Simulation summary

PbS, (110) film, about 8 Å thick, with Sn for the outermost Pb by DFT-HSE06 → ionization potential 5.4 eV
TaMoC2 (P-6m2, No. 187), (11-20)-oriented surface, 5.9-Å-thick slab by DFT-PBEsol → surface energy 3.3 J/m2
ordered Cd0.5Zn0.5Te, (110)-oriented slab, ≈9 Å thick, Te → Se substitution at the outermost Te sites by HSE06@PBE → calculated smallest direct gap 1.992 eV
TiNbCoRu (Imma, No. 74) by DFT-PBE (remark: doubtful: it includes the strain energy of another functional's geometry) → energy of mixing from TiNbRu2 and TiNbCo2 in the P4/mmm structure -1.008 meV/atom
HfTiN2BrCl (Pm, No. 6) by SevenNet-0+D3(BJ) (machine-learned potential) → bulk modulus 41 GPa
K2NaAlAsP (Ima2, No. 46) by DFT-PBE → static dielectric constant 12
ferroelectric LiTaO3 (R3c, No. 161), neutral Li vacancy defect, 40 atoms per supercell by mBJ → net spin moment of the cell 1 μB, largest spin moment on one atom 0.206 μB
beta-HgS (F-43m, No. 216), (110)-oriented surface, 12.5-Å-thick slab by DFT-PBE → calculated band gap 0.5 eV [measured: HgS (F-43m): optical gap = 0.54 eV (film, absorption edge from transmission and reflection)]
MgSiN2 (R3m, No. 160), (11-20)-oriented surface, 4.6-Å-thick slab by PBE+D3(BJ) → ionization potential 5.0 eV
ScInGaAlS6 (R3), Sn substituting for Ga, 1 in 4 by AM05 (remark: doubtful) → net spin moment of the cell 0.017 μB, largest spin moment on one atom 0.003 μB
CaMgO4 (P21/c) by DFT-PBEsol → mean distance from Ca to its 6 nearest neighbours 2.330 Å
Lu2In3N5 (Immm), (010) surface, 9.5 Å film by PET-OMat-S+D3(BJ) (machine-learned potential) → surface energy 1.2 J/m2
Cd6Se5Te (P3m1, No. 156), In-for-Cd substitution (site 3 of 6), 1/18 substitution by DFT-PBEsol (remark: doubtful: the moment doesn't fit the electron count, so bands are partly filled on this k-mesh) → net spin moment of the cell 0.556 μB, largest spin moment on one atom 0.113 μB
FePt2Ni (P4/mmm), (110) surface, 7.7 Å film by DFT (LDA) → magnetic moment 1.1 μB/atom
SrAgCoAs2 (P4/nmm, No. 129) by PET-OMat-S (machine-learned potential) → elastic constant C44 43.50 GPa
HfZr3V2Re6 (P3m1, No. 156) by SevenNet-l3i5 (machine-learned potential) → bulk modulus 234 GPa